Calculated properties

We ran PET-MAD-S 1.6 (machine-learned potential) on orthorhombic Y3Ge7 in Cmmm and found that its ΔEf is -0.5 eV/atom.

When trigonal Ba2NiPtS6 in P3m1 is calculated with DFT (PBEsol), the ΔEf is -1.0 eV/atom.

When rhombohedral BiAsTe3 in R3m is calculated with r²SCAN+rVV10 (remark: doubtful: it includes the strain energy of another functional's geometry), the ΔEf is -0.1 eV/atom.

We ran mBEEF on tetragonal TiPtAl2 in P4/mmm and found that its ΔEf is -0.8 eV/atom.

When Ir4Sb4SeS3 in R3 is calculated with DFT (r2SCAN), the ΔEf is -0.6 eV/atom.

We ran HSE06+D3(BJ) on hexagonal Nb3VSe8 in P-6m2 and found that its ΔEf is -0.9 eV/atom.

When rhombohedral Sc4Ag2ZnAl in R-3m is calculated with optB86b-vdW (remark: doubtful: it includes the strain energy of another functional's geometry), the ΔEf is -0.4 eV/atom.

We ran MACE-MPA-0 (machine-learned potential) on Cd2PtO4 in Cmmm and found that its ΔEf is -1.0 eV/atom.

When cubic Sr2TiOsO6 in Fm-3m is calculated with DFT (r2SCAN), the ΔEf is -2.7 eV/atom.

We ran DFT (r2SCAN) on Cd4HgO5 in I4/m and found that its ΔEf is -1.1 eV/atom.

We ran OFR2 on orthorhombic NbWPt2Te8 in Pmm2 (remark: doubtful: it includes the strain energy of another functional's geometry) and found that its ΔEf is -0.2 eV/atom.

When In4Ga3AlP8 in P-4m2 is calculated with DFT (LDA) (remark: doubtful: it includes the strain energy of another functional's geometry), the ΔEf is -0.3 eV/atom.

We ran DFT (PBEsol) on rhombohedral Ag3AuSe2 in R32 and found that its ΔEf is 0.0 eV/atom. Experimentally, Ag3AuSe2 (I4132) has a formation enthalpy of -77 kJ/mol (at 298 K, by galvanic cell measurements).

We ran MACE-MPA-0 (machine-learned potential) on orthorhombic Sc4BiSe3 in Pmmm and found that its ΔEf is -1.3 eV/atom.

We ran hybrid DFT (HSE06) on monoclinic Li2TaO3 in C2/c (remark: doubtful: it includes the strain energy of another functional's geometry) and found that its ΔEf is -2.4 eV/atom.

We ran DFT (LDA) on a 2D sheet of ordered GeS0.5Se0.5 and found that its ΔEf is -0.2 eV/atom.

When PtAl2SnO6 in R3 is calculated with MACE-MPA-0 (machine-learned potential), the ΔEf is -1.9 eV/atom.

When EuOH in R-3m is calculated with SevenNet-l3i5 (machine-learned potential), the ΔEf is -1.7 eV/atom.

We ran DFT (PBEsol) on tetragonal Ti4CuAl5 in P4/mmm and found that its ΔEf is -0.4 eV/atom.

We ran TM on cubic LiAu2Al in Fm-3m and found that its ΔEf is -0.5 eV/atom.

When tetragonal Ir2CuAl in P4/mmm is calculated with mBEEF, the ΔEf is -0.4 eV/atom.

We ran DFT (PBEsol) on rhombohedral RuNi3Co3Al in R3m and found that its ΔEf is 0.0 eV/atom.

When trigonal In3AlN3Sb in P3m1 is calculated with DFT (LDA) (remark: doubtful: it includes the strain energy of another functional's geometry), the ΔEf is -0.3 eV/atom.

We ran SevenNet-0 (machine-learned potential) on tetragonal PbSnZnSe3 in I4mm and found that its ΔEf is -0.5 eV/atom.